Simulation summary

| Crystal | Space group | System | Theory | Result | experimental value |
|---|---|---|---|---|---|
| LiSc2Al9 | P4/mmm | - | PBE | calculated band gap 0.0 eV | - |
| tetragonal H<sub>7</sub>ScV<sub>2</sub> | P4/nmm | - | r2SCAN | magnetic moment 0.0 μB/atom | - |
| hexagonal H<sub>3</sub>NdO<sub>3</sub> | - | non-spin-polarized | r2SCAN+rVV10 | formation energy -2.1 eV/atom | H3NdO3 (P63/m): formation enthalpy -2.0782 eV/atom |
| trigonal Ca<sub>2</sub>CuP<sub>3</sub>Zn<sub>2</sub> | P3m1 | - | HSE06 | calculated least direct gap 1.32 eV | - |
| orthorhombic Ag<sub>2</sub>GeK<sub>2</sub>S<sub>4</sub> | I222 | - | HSE06 | formation energy -0.7 eV/atom | - |
| trigonal Cd<sub>2</sub>I<sub>6</sub>Mn | P-31m | - | r2SCAN+rVV10 | volume 35 Å³/atom | - |
| Cs3Mo2Br9 | R3m | - | r2SCAN | volume 35 Å³/atom | Cs3Mo2Br9 (P63/mmc): volume 33.18 Å³/atom (diffraction) |
| trigonal As<sub>30</sub>Sb<sub>8</sub>Si<sub>16</sub>Te<sub>9</sub> | P-3 | - | r2SCAN+rVV10 | calculated gap's slope with the logarithm of the volume 7.83 eV; gap's slope with pressure -350.6 meV per GPa; calculated least direct gap's slope with the logarithm of the volume 7.83 eV | - |